Simulation summary

## Al4InCuS8 (space group #216)
r²SCAN results
calculated band gap: 1.03 eV

## Be2MgSe3 (space group #9)
HSE results
calculated band gap: 3.56 eV

## Ti2ZrHfSb2 (space group #107)
GGA-PBEsol results
calculated band gap: 0.00 eV

## BiTlO3 (space group #161)
HSE results
calculated band gap: 2.71 eV

## InCuSeS (space group #9)
HSE results
calculated band gap: 1.01 eV
experiment: InCuSeS (I-42d): band gap 1.25 eV (powder, diffuse reflectance)

## Na2Sn4O9 (space group P-3c1)
HSE results
calculated band gap: 3.48 eV

## BiInS2 (space group Pmc21)
HSE results
calculated band gap: 0.54 eV

## Zr2SrBaO6 (space group #65)
G0W0 with spin-orbit coupling results
calculated band gap: 5.23 eV

## Ga4CdO7 (space group #15)
HSE results
calculated band gap: 3.78 eV

## double perovskite cesium sodium indium chloride
DD-r2SCANH with spin-orbit coupling results
calculated band gap: 6.49 eV
experiment: optical gap 4.9 eV (powder, UV-vis absorption)

## CaBa2TeO6 (space group #225)
HSE results
calculated band gap: 5.22 eV

## ZrTb2Se5 (space group #62)
HSE results
remark: 4f levels left out
calculated band gap: 1.54 eV

## Cs2HfB2O6 (space group #166)
HSE results
calculated band gap: 5.61 eV

## NiLaGe2 (space group #63)
r²SCAN results
calculated band gap: 0.00 eV

## PbK (space group #142)
HSE results
calculated band gap: 0.76 eV

## caesium silver bismuth chloride double perovskite (space group #225)
HSE results
calculated band gap: 2.83 eV
experiment: band gap 2.77 eV (elpasolite (double perovskite), powder, indirect)